DFT results

compound & space group & system & functional & volume [Å^3/atom] & experiment \\
\hline
ordered W0.75Mo0.25Se1.5Te0.5 & #25 & uniaxial strain ∥ [001]: +2% & PET-OMat-S+D3(BJ) (machine-learned potential) & 21 & - \\
ordered Mg0.5Zn0.5O & #115 & at 8 GPa & SevenNet-0+D3(BJ) (machine-learned potential) & 11 & - \\
rock-salt ZnTe & - & - & LDA & 22 & ZnTe (F-43m): volume 28.08 Å³/atom (diffraction) \\
NiGe & #221 & - & PBE & 13 & NiGe (Pnma): volume 13.40 Å³/atom (diffraction) \\
Hf2TiIrSi4 & #6 & uniaxial strain ∥ [010]: -0.75% & PBEsol & 15 & - \\
rock-salt HfC & #225 & - & rev-vdW-DF2 & 12 & - \\
L11 NiCu & #166 & at 4 GPa & MEAM (force field) & 11 & - \\
Nb3AlC2 & #194 & - & PBE & 14 & - \\
Ta6AuPd & Pm-3 & - & SevenNet-l3i5 (machine-learned potential) & 18 & - \\
MgIn3 & Pm-3m & - & PBEsol & 24 & - \\
ordered W0.6Mo0.4N & #8 & under biaxial strain of +1% in the (100) plane & PBEsol & 10 & - \\
Sr2SnHfO6 & Fm-3m & - & PBE & 14 & - \\
LaAgO2 & #166 & at 2.5 GPa & LDA & 18 & - \\
KNa3Ga6 & I4mm & -3% biaxial strain in the (001) plane & PET-MAD-S 1.6 (machine-learned potential) & 23 & - \\
BiP6 & C2/m & - & PBEsol & 18 & - \\
ZrSSe & #156 & - & PBE+D3(BJ) & 23 & - \\
GeSiCSn & #25 & - & PBE & 19 & - \\
RuMo & #221 & - & PBE & 15 & - \\
PbHgSe2 & #166 & - & PBEsol & 25 & - \\
B2 ScAg & #221 & - & PET-MAD-S 1.6 (machine-learned potential) & 20 & volume 19.86 Å³/atom (diffraction) \\
WMoS4 & P-3m1 & - & PBE+D3(BJ) & 17 & - \\
ordered Hf0.25Zr0.75Se2 & #123 & at 5 GPa & PET-OMAD-S (machine-learned potential) & 22 & - \\
Ba2PbSnO6 & #123 & under biaxial strain of -1% in the (001) plane & r²SCAN & 15 & - \\
diamond (C) & - & - & WC & 6 & volume 5.67 Å³/atom (313 K, diffraction) \\